[rev-vdW-DF2] silver chromium thiophosphate (#13), under uniaxial strain of -2.4% in the [001] direction (remark: not the ground state): atomic volume = 19.8 Å^3/atom; vs experimental value: unstrained AgCrP2S6 (P2/c): volume = 20.32 Å³/atom (diffraction)
[PET-OMat-S (machine-learned potential)] AlGa3N4 (#25): enthalpy of formation = -0.75 eV atom⁻¹
[mBEEF] Cu3Ni2 (#164): average DOS within approximately ±0.2 eV of the Fermi level = 0.986 states/eV per atom
[r2SCAN meta-GGA] Nb2TiGeC4 (#156), in the Nb2TiSiC4 lattice: calculated bandgap = 0.00 eV
[HSE06 hybrid DFT] Cs2LiCrF6 (#164) (remark: doubtful: differences from other cells or methods may come from unequal k-meshes, smearings or other settings): maximum spin magnetic moment on a single atom = 2.380 μ_B
[DFT (PBEsol)] BIT (#139), under 5 GPa pressure: onset energy of strong light absorption (abs. coeff. 10/μm) = 3.150 eV, reflectivity at 589 nm = 26.26 %, index of refraction at 589 nm = 3.102, imaginary refractive index (589 nm) = 0.000, index of refraction at 193 nm = 2.425, imaginary refractive index (193 nm) = 2.307; vs experimental value: Bi4Ti3O12 (phase not stated) at ambient pressure: refractive index = 2.6725 (at 589 nm)
[DFT (PBEsol)] Co4CuSe8 (#216), under biaxial strain of +0.5% in the (111) plane: atomic volume = 18.0 Å^3/atom
[PET-OMAD-S (machine-learned potential)] Mg2Sc2Pd3Pt9 (#8), Cm ordering, 42% unlike pairs: Hill shear modulus = 80.09 GPa, aggregate Young's modulus Y (VRH) = 211.7 GPa, energy per atom referenced to the I4/mmm atomic arrangement = 2.797 meV per atom, ν_VRH = 0.321, longitudinal sound speed in the polycrystalline material = 4.479 km s⁻¹, S-wave velocity of the polycrystalline material = 2.298 km s⁻¹
[DFT (PBEsol)] WTi8 (#139): atomic volume = 16.4 Å^3/atom
[DFT-LDA] TaF3Cl (Pm-3m), on the lattice of VF3Cl: average DOS within approximately ±0.2 eV of the Fermi level = 0.277 states/eV per atom
[r2SCAN meta-GGA] Hf4TlGaN2 (#187): crystal density = 13.13 g/cm^3, average nearest-neighbour interatomic distance = 2.423 Å, cell parameter a = 3.226 Å, unit-cell edge length c = 14.26 Å, mean Tl-site bond distance (CN = 12) = 3.158 Å
[r2SCAN meta-GGA] strontium orthogermanate (#70), under uniaxial strain of -0.8% in the [100] direction: cell parameter a = 6.534 Å, b lattice parameter = 10.51 Å, unit-cell edge length c = 13.10 Å, crystal density = 4.606 g/cm^3, average nearest-neighbour interatomic distance = 1.973 Å, shortest bond length from O to its first coordination sphere = 1.770 Å
[DFT (PBEsol)] La2CdS4 (#227): ν_VRH = 0.363, longitudinal sound speed in the polycrystalline material = 4.349 km s⁻¹, S-wave velocity of the polycrystalline material = 2.014 km s⁻¹, elastic-constant Debye temperature T_D = 222.6 K
[r2SCAN meta-GGA] Na2InBiCl6 (#146), in the Na2InBiBr6 lattice: hole effective mass (harmonic mean over directions) = 1.052 m0
[r2SCAN meta-GGA] SrIn3 (#221): atomic volume = 28.2 Å^3/atom
[r2SCAN+SOC] LuIrAl (#189), under biaxial strain of -3.6% in the (0001) plane: average DOS within approximately ±0.2 eV of the Fermi level = 0.678 states/eV per atom, ⟨σ_∥⟩ (tension positive) = -2.879 GPa
[rev-vdW-DF2] CuBi (Pmma), -2% biaxial strain in the (001) plane: E_strained − E_unstrained = 9.034 meV per atom, ⟨σ_∥⟩ (tension positive) = -3.283 GPa
[DFT (PBEsol)] Cd4ScAlO7 (#194), in the Zn4ScAlO7 lattice: hole effective mass (harmonic mean over directions) = 0.941 m0
[PET-MAD-S 1.6 (machine-learned potential)] Mg2BeCd3Te6 (#156) (remark: without LO-TO splitting): highest Γ-point phonon frequency = 461 1/cm
[DFT (PBEsol)] monoclinic silver(I) carbonate, under uniaxial strain of +0.75% in the [100] direction: atomic volume = 12.4 Å^3/atom; vs experimental value: unstrained Ag2CO3 (P21/m): volume = 12.57 Å³/atom (diffraction)
[MACE-MPA-0 (machine-learned potential)] Co5Pt4Ni (#156): elastic tensor component C44 = 40.31 GPa, ν_VRH = 0.352, longitudinal sound speed in the polycrystalline material = 4.711 km s⁻¹, S-wave velocity of the polycrystalline material = 2.250 km s⁻¹, elastic-constant Debye temperature T_D = 318.0 K
[DFT (PBEsol)] ReAu3Cu (C2/c), -3% biaxial strain in the (100) plane: average nearest-neighbour interatomic distance = 2.674 Å
[BLYP] VIr4Fe3 (#139) (remark: not the ground state): average DOS within approximately ±0.2 eV of the Fermi level = 1.115 states/eV per atom, DOS spin polarization near E_F = -17.32 %, maximum spin magnetic moment on a single atom = 2.503 μ_B
[HSE12] Li5MnPt6 (#71) (remark: not the ground state): magnetic moment = 0.40 μ_B/atom
[PET-OMAD-S (machine-learned potential)] Ag2InSeS2 (#9): minimum optical phonon frequency ω_min at the Γ point (imaginary modes negative) = 27.01 1/cm
[PET-OMat-S (machine-learned potential)] Ta2HfSiC4 (#156): elastic tensor component C44 = 55.78 GPa, ν_VRH = 0.350, longitudinal sound speed in the polycrystalline material = 5.315 km s⁻¹, S-wave velocity of the polycrystalline material = 2.551 km s⁻¹, elastic-constant Debye temperature T_D = 356.5 K
[SOGGA11] Pd3Sb2Sn3 (#166) (remark: doubtful: it relaxed to a cell whose proportions differ from the given one's by over 8%): atomic volume = 22.6 Å^3/atom
[DFT (PBEsol)] Sc2LiCu2 (I4/mmm), on the lattice of Sc2PtCu2: bulk modulus K = 86 GPa
[DFT (PBEsol)] Pb3HgS4 (#215): enthalpy of formation = -0.25 eV atom⁻¹
[optB88-vdW] MgHfYAg (#99) (remark: doubtful: it includes the strain energy of another functional's geometry): enthalpy of formation = -0.07 eV atom⁻¹
[r2SCAN meta-GGA] Zr4ZnC2Bi (#187), under biaxial strain of -1% in the (10-10) plane: atomic volume = 17.7 Å^3/atom
[GFN1-xTB (tight binding)] SnSi3C2Ge2 (#115): average DOS within approximately ±0.2 eV of the Fermi level = 0.228 states/eV per atom